First-principles data

We ran LDA (VWN) on EuGa4 (I4/mmm) (+3% (001) biaxial strain) and found that its magnetic moment is 1.37 μB per atom. In experiments on unstrained EuGa4 (BaAl4-type tetragonal, I4/mmm), the saturation moment per atom is 1.4 μB (single crystal, in a saturating field, 2 K, isothermal magnetisation).
We ran PBE on V6Ga2Si3 (Ibam) and found that its magnetic moment is 0.00 μB per atom.
When Ta4Co7Ni (C2/m) is calculated with revPBE, the magnetic moment is 0.18 μB per atom.
We ran LDA on sodium nickelate (Cmcm) (antiferromagnetic order between adjacent (110) planes) and found that its magnetic moment is 0.00 μB per atom.
We ran PBEsol on γ′-Ni3Al (Pm-3m) and found that its magnetic moment is 0.16 μB per atom. In experiments on it, the saturation moment per atom is 0.0575 μB (L12).
When MnFe2 (P-3m1) is calculated with WC, the magnetic moment is 1.67 μB per atom.
When KV8O13 (P1) is calculated with r2SCAN, the magnetic moment is 0.04 μB per atom.
We ran PBE+U on NiFe2IrO6 (P-1) and found that its magnetic moment is 0.10 μB per atom.
When RuH3 (R-3c) is calculated with PBE, the magnetic moment is 0.08 μB per atom.
We ran PBEsol on copper peroxide (Fd-3m) and found that its magnetic moment is 0.00 μB per atom.
We ran r2SCAN on LuNiFeO4 (R3m) (+3.6% (0001) biaxial strain) and found that its magnetic moment is 1.00 μB per atom.
When InTiF4 (P-43m) is calculated with PBE, the magnetic moment is 0.17 μB per atom.
We ran PBEsol on Co2AgAl2 (R-3m) (remark: doubtful) and found that its magnetic moment is 0.48 μB per atom.
When Mn2FeCo (Pmmm) (+1% (001) biaxial strain) is calculated with LDA, the magnetic moment is 1.57 μB per atom.
When MnAl2TiO6 (R3) (cell parameters taken from MnNi2TiO6) is calculated with PBEsol, the magnetic moment is 0.50 μB per atom.
We ran LDA on MnFe2CoNi8 (P4/mmm) and found that its magnetic moment is 1.22 μB per atom.
We ran PBEsol on FeCo2Mn (Pmmm) and found that its magnetic moment is 0.65 μB per atom.
We ran PBEsol on Ni3Pd (P-6m2) and found that its magnetic moment is 0.59 μB per atom. Experiment gives Ni0.75Pd0.25 (alloy, Fm-3m) a saturation moment per atom of 0.59 μB.
When L10 NiFe (+1.6% axial strain in the [001] direction) is calculated with PBEsol, the magnetic moment is 1.57 μB per atom. Measurements on unstrained Fe0.5Ni0.5 (alloy, Fm-3m) find a saturation moment per atom of 1.65 μB (magnetisation).
We ran PBEsol on LiCr3O8 (Pnnm) (in the ferromagnetic phase) and found that its magnetic moment is 0.25 μB per atom.
We ran SCAN on an atomically thin sheet of CrAsS4 (+2.25% in-plane biaxial strain) (remark: not the ground state) and found that its magnetic moment is 0.50 μB per atom.
We ran r2SCAN on C15 HfCo2 (Fd-3m) and found that its magnetic moment is 0.67 μB per atom.
When YRu3SnSi (P-6m2) (+2.4% (0001) biaxial strain) is calculated with PBE, the magnetic moment is 0.08 μB per atom.
When FeMn2Ni (P4/mmm) is calculated with PBEsol (remark: not the ground state; doubtful), the magnetic moment is 0.04 μB per atom.
We ran LDA on MgTiAgTl (F-43m) (cell parameters taken from MgHfAgTl) and found that its magnetic moment is 0.00 μB per atom.
We ran PW91 on VCr2AlO6 (R3) (remark: not the ground state) and found that its magnetic moment is 0.80 μB per atom.
When HfFe4Al8 (I4/mmm) is calculated with PBE, the magnetic moment is 0.36 μB per atom.
We ran r2SCAN on ErGa3 (Pm-3m) and found that its magnetic moment is 0.68 μB per atom.
We ran PBE on CaNiGa9 (P63/mmc) and found that its magnetic moment is 0.00 μB per atom.
We ran LDA on RuPBr (P-6m2) (1.5 GPa) and found that its magnetic moment is 0.30 μB per atom.
When MnIrIn2 (Fm-3m) (3 GPa) is calculated with TPSS, the magnetic moment is 1.01 μB per atom.
When nickel thiophosphate (C2/m) is calculated with LDA+U, the magnetic moment is 0.00 μB per atom.